{"formula": "Ba2Ca2Au4As3P", "sg": "Cm", "xc": "PET-OMAD-S (machine-learned potential)", "V/N [Å³ per atom]": 23.7}
{"formula": "ordered Sc0.5Al0.5N", "sg": "R3m, No. 160", "case": "biaxial ε_∥ = +2%, (0001) plane", "xc": "DFT (PBEsol)", "calculated minimum direct energy gap [eV]": 3.006}
{"formula": "lithium gold copper telluride (Li2AuCuTe2)", "sg": "P-6m2, No. 187", "xc": "DFT (PBEsol)", "heat of formation [eV/atom]": -0.41}
{"formula": "As2 Sb1 Sr1", "sg": "C2/m, No. 12", "xc": "HISS", "V/N [Å³ per atom]": 28.4}
{"formula": "LaPO4 (lanthanum phosphate)", "sg": "I4_1/a, No. 88", "case": "at the lattice parameters of LaAsO4", "xc": "r2SCAN+D3(BJ)-ATM", "remark": "without LO-TO splitting", "ω_max(Γ) [cm^-1]": 954, "expt.": "unstrained LaPO4 (P21/c): highest zone-centre phonon = 1092 cm⁻¹ (powder, 295 K, infrared absorption)"}
{"formula": "Ag-Al compound Ag4Al", "sg": "Immm, No. 71", "xc": "DFT (r2SCAN)", "lowest Γ-point phonon frequency excluding acoustic modes (imaginary reported as negative) [cm^-1]": 57.69}
{"formula": "SrMg2PtGa", "sg": "I4mm", "xc": "DFT (PBEsol)", "incompressibility [GPa]": 54}
{"formula": "zinc scandium tin nitride (ZnSc2SnN4)", "sg": "I-4, No. 82", "xc": "hybrid DFT (HSE06)", "lowest Γ-point phonon frequency excluding acoustic modes (imaginary reported as negative) [cm^-1]": 160.6}
{"formula": "Ti-Mo-Ir compound Ti3MoIr2", "sg": "Cmmm, No. 65", "xc": "DFT (LDA)", "heat of formation [eV/atom]": -0.77}
{"formula": "Cd2Ge", "sg": "Fm-3m", "xc": "HISS", "V/N [Å³ per atom]": 23.1}
{"formula": "TaW2MoP4", "sg": "C2", "xc": "DFT (PBEsol)", "heat of formation [eV/atom]": -0.69}
{"formula": "Ba2LaRuO6", "sg": "R-3", "case": "+1.5% biaxial strain in the (0001) plane", "xc": "hybrid DFT (HSE06)", "remark": "not the ground state", "unit cell dimension a [Å]": 6.152, "c [Å]": 14.41, "theoretical density [g/cc]": 6.439, "mean nearest-neighbor separation [Å]": 2.167, "d_min(Ba–first shell) [Å]": 2.806, "maximum first-shell bond length around barium [Å]": 3.115}
{"formula": "In1 N1 O1 Zn1", "sg": "Pmc2_1, No. 26", "xc": "PET-MAD-S 1.6 (machine-learned potential)", "V/N [Å³ per atom]": 13.8}
{"formula": "Ba2Mg", "sg": "I4/mmm", "case": "on the lattice of Ba2Al", "xc": "PET-MAD-S 1.6 (machine-learned potential)", "remark": "without LO-TO splitting", "ω_max(Γ) [cm^-1]": 171}
{"formula": "Ba-Au-In compound BaAuIn5", "sg": "P4/mmm, No. 123", "xc": "hybrid DFT (HSE06)", "remark": "without LO-TO splitting", "ω_max(Γ) [cm^-1]": 140}
{"formula": "B4 magnesium selenide", "xc": "evGW0@PBEsol", "calculated minimum direct energy gap [eV]": 4.359, "expt.": "MgSe (zinc blende, F-43m): band gap = 4.05 eV (300 K)"}
{"formula": "B4 C1 O4", "sg": "I-4, No. 82", "case": "under 5 GPa", "xc": "DFT (PBEsol)", "calculated bandgap [eV]": 5.28}
{"formula": "RbHS (rubidium hydrosulfide)", "sg": "Cmc2_1, No. 36", "case": "under 3 GPa", "xc": "BEEF-vdW", "V/N [Å³ per atom]": 23.1}
{"formula": "cobalt aluminum silicide (Co2AlSi)", "sg": "Fm-3m, No. 225", "xc": "r2SCAN+SOC", "electronic density of states near the Fermi level (within about 0.2 eV) [states/eV per atom]": 0.252, "maximum site-projected spin moment [μ_B]": 0.720, "largest orbital moment magnitude on any atom [μ_B]": 0.015}
{"formula": "O4 Pb1 Si1", "sg": "I-4, No. 82", "xc": "hybrid DFT (HSE06)", "calculated bandgap [eV]": 3.62}
{"formula": "Ge1 Hf2 N4", "sg": "I-42d, No. 122", "xc": "DFT (r2SCAN)", "static dielectric constant ε_0": 27.4}
{"formula": "Y6Al2O", "sg": "Fm-3m", "xc": "LAK", "V/N [Å³ per atom]": 25.1}
{"formula": "ordered In0.5Ga0.5S", "sg": "R3m, No. 160", "case": "(0001) in-plane biaxial strain of -3%, no out-of-plane cell relaxation", "xc": "HSE06+D3(BJ)", "calculated minimum direct energy gap [eV]": 2.594}
{"formula": "C1 Ge3 Pb1 Si3", "sg": "Pmm2, No. 25", "case": "biaxial ε_∥ = +3.6%, (100) plane", "xc": "DFT (LDA)", "electronic density of states near the Fermi level (within about 0.2 eV) [states/eV per atom]": 0.056, "strain energy per atom [meV/atom]": 28.56, "mean biaxial stress (tension positive) [GPa]": 5.984}